DFT results

[r2SCAN+rVV10] YGaI4 (C2/m), free-standing 2D crystal, layer count 2: calculated lowest direct band-gap energy E_dir = 1.524 eV
[HISS] (100) CuBiS2 surface (Fdd2), d_slab = 7.6 Å: calculated lowest direct band-gap energy E_dir = 1.979 eV; vs measured: bulk CuBiS2 (Pnma): band gap 1.65 eV
[HSEsol] (110) ThRhSb surface (F-43m), d_slab = 9.4 Å: calculated lowest direct band-gap energy E_dir = 0.766 eV
[LDA] CaZnPH (R-3m): calculated lowest direct band-gap energy E_dir = 1.859 eV
[LDA] (100) In4GaAs2Sb3 surface (Imm2), d_slab = 6.7 Å: calculated lowest direct band-gap energy E_dir = 0.381 eV
[LDA] NaHgSe (C2/m), (010) surface, 13.4 Å film: calculated lowest direct band-gap energy E_dir = 1.600 eV
[HSE] (001) SrPO3F surface (P21/c), d_slab = 3.4 Å: calculated lowest direct band-gap energy E_dir = 6.239 eV
[r2SCAN+D3(BJ)+SOC] Hg2ZnS3 (Cmc21), (010) surface, 10.5 Å film: calculated lowest direct band-gap energy E_dir = 1.198 eV
[HISS] (010) InGaPAs surface (Pmm2), d_slab = 10.2 Å: calculated lowest direct band-gap energy E_dir = 1.790 eV
[GGA-PBEsol] (001) PbS2 surface (Pa-3), d_slab = 10.3 Å: calculated lowest direct band-gap energy E_dir = 0.915 eV
[HSEsol] Sn2SSe3 (Pmn21), free-standing 2D crystal, 1 layer thick: calculated lowest direct band-gap energy E_dir = 1.659 eV
[optB88-vdW] (110) wurtz-stannite Ag2ZnSiS4 surface, d_slab = 10.0 Å: calculated lowest direct band-gap energy E_dir = 2.128 eV; vs measured: bulk Ag2ZnSiS4 (Pc): optical gap 3.28 eV (at an unstated temperature, by diffuse reflectance spectroscopy)